{"formula": "triclinic RuSb2Te", "sg": "P-1, #2", "xc": "r2SCAN", "bulk modulus [GPa]": 97}
{"formula": "trigonal RaMg2Bi2", "sg": "P-3m1, #164", "xc": "r²SCAN+rVV10", "formation energy [eV per atom]": -0.74}
{"formula": "orthorhombic BeSiO3", "sg": "Aem2, #39", "xc": "r2SCAN", "volume [Å³ per atom]": 10.5}
{"formula": "SrZn2", "sg": "I41/amd", "xc": "two-component LDA", "positron lifetime in the perfect crystal [ps]": 226}
{"formula": "orthorhombic La2MnN3", "sg": "Immm, #71", "xc": "HSE06", "largest atomic moment [μB]": 3.16, "magnetisation [T]": 0.00, "lead of parallel spins over the best other order [meV per magnetic atom]": -170}
{"formula": "trigonal LaIrI", "sg": "P-3m1, #164", "xc": "HSE06+D3", "net magnetic moment [μB per atom]": 0.00}
{"formula": "rhombohedral TlAlTi3O8", "sg": "R-3m, #166", "xc": "r²SCAN+rVV10", "bulk modulus [GPa]": 66}
{"formula": "BaAg2MnV2O8", "sg": "P-3", "measured": "volume = 13.95 Å³/atom (diffraction)", "xc": "r²SCAN+U", "volume [Å³ per atom]": 13.9}
{"formula": "Cr3Si-type Ti3Pt", "measured": "band gap = 0 eV (a metal, no gap)", "xc": "r2SCAN", "calculated band gap [eV]": 0.00}
{"formula": "tetragonal KCuZnTe2", "sg": "I-4m2, #119", "measured": "KCuZnTe2 (tetragonal, I4/mmm): density = 5.172 g/cm³ (calculated from X-ray cell)", "xc": "r2SCAN", "density [g/cm³]": 5.15, "energy above competing phases [meV/atom]": 36, "cohesive energy [eV/atom]": 2.78}
{"formula": "Sr2GaNbO6", "sg": "I4/m", "xc": "r2SCAN", "formation energy [eV per atom]": -2.98}
{"formula": "MnFe2As3", "sg": "Cmc21", "xc": "r2SCAN", "formation energy [eV per atom]": -0.17}
{"formula": "tetragonal Co8N", "sg": "P4/mmm, #123", "xc": "r2SCAN", "formation energy [eV per atom]": 0.07}
{"formula": "rhombohedral MnHfTe3", "sg": "R-3, #148", "xc": "r²SCAN+rVV10", "volume [Å³ per atom]": 28.7}
{"formula": "orthorhombic nickel chromate", "sg": "Cmcm, #63", "measured": "volume = 11.57 Å³/atom (diffraction)", "xc": "r²SCAN+rVV10", "volume [Å³ per atom]": 11.1}
{"formula": "La2C2Te", "sg": "C2/m", "xc": "r2SCAN", "formation energy [eV per atom]": -1.00}
{"formula": "tetragonal Li2ZnO2", "sg": "I4_1/acd, #142", "xc": "r2SCAN", "formation energy [eV per atom]": -1.51}
{"formula": "rhombohedral AgTaCl6", "sg": "R-3, #148", "xc": "r²SCAN+rVV10", "calculated band gap [eV]": 2.17}
{"formula": "cubic FeRuPt6", "sg": "Pm-3m, #221", "xc": "r2SCAN", "remark": "the magnetic order is undecided", "largest atomic moment [μB]": 3.58, "magnetisation [T]": 0.36, "size of the spin polarisation at Fermi level [%]": 10, "lead of parallel spins over the best other order [meV per magnetic atom]": -65}
{"formula": "tetragonal TmOBr", "sg": "P4/nmm, #129", "xc": "r2SCAN", "formation energy [eV per atom]": -3.27}
{"formula": "triclinic LiGe2VO6", "sg": "P-1, #2", "xc": "r²SCAN+U", "calculated least direct gap [eV]": 0.75}
{"formula": "hexagonal ScPt2Be3", "sg": "P6/mmm, #191", "xc": "r2SCAN", "density [g/cm³]": 9.61, "states at Fermi level [per eV per atom]": 0.444}
{"formula": "cubic FeIrGe", "sg": "F-43m, #216", "case": "transition: Curie", "xc": "PBE linear response, mean field", "mean-field Curie temperature by linear response [K]": 882}
{"formula": "triclinic tetraphosphorus pentasulfide", "sg": "P1, #1", "xc": "r²SCAN+D4", "calculated band gap [eV]": 2.41}